1. Ac(CN₂)Cl (space group P2₁/m): DFT (r2SCAN) ε∞ 3.97, lowest Γ-point optical vibrational wavenumber 60 cm^-1, ω_max(Γ) with LO–TO splitting 2175 cm^-1
2. TaRuRh2 (space group P4/mmm): DFT-PBEsol electron-phonon-coupling-weighted log-average phonon energy 19.9 meV, London magnetic penetration depth of the defect-free crystal 38 nm, intrinsic coherence length ξ0 937 nm, twice the first moment of the Eliashberg function α²F(ω) 187 meV²
3. Sc2Ga5Sn (space group P4/mmm): DFT (r2SCAN) width of the hyperbolic energy window 0.00 eV, C*ab 3, CIELAB L* 87, a* -2, CIE b* 3, minimum plasma frequency over polarization directions 6.09 eV
4. Na₂MgGeS₄ (space group I-4): DFT (r2SCAN) net magnetic moment μ 0.00 μB per atom
5. 4H-PbI₂: hybrid DFT (HSE06) calculated smallest direct gap 2.92 eV; vs lab value: PbI2 (P63mc): band gap = 2.44 eV (nanostructure, 27 nm, band-edge photoluminescence peak wavelength)
6. Na2O2 (space group Immm): hybrid DFT (HSE06) calculated smallest direct gap 4.25 eV
7. Sc₃Ga₃Al₂O₁₂ (space group Ia-3d): DFT (r2SCAN) D_calc 4.74 g/cm3, energy relative to competing phases 36 meV atom⁻¹, atomisation energy per atom 6.11 eV atom⁻¹
8. perovskite BaZrS₃: r²SCAN+rVV10 mean effective mass m* of the heavier charge carrier 1.69 m0
9. K₂PdC₂ (space group Immm): DFT (r2SCAN) D_calc 2.84 g/cm3, energy relative to competing phases 49 meV atom⁻¹, atomisation energy per atom 4.22 eV atom⁻¹
10. SrGaSbO (space group R3m): DFT (r2SCAN) atomic volume 23.7 Å3/atom
11. ZrFe₂Si₂ (space group I4/mmm): DFT (r2SCAN) calculated bandgap energy 0.00 eV
12. anti-Ruddlesden-Popper Ca₄Sb₂O (space group I4/mmm): r²SCAN, of the electrons alone, at long wavelengths birefringence 0.104, optical refractive index 2.776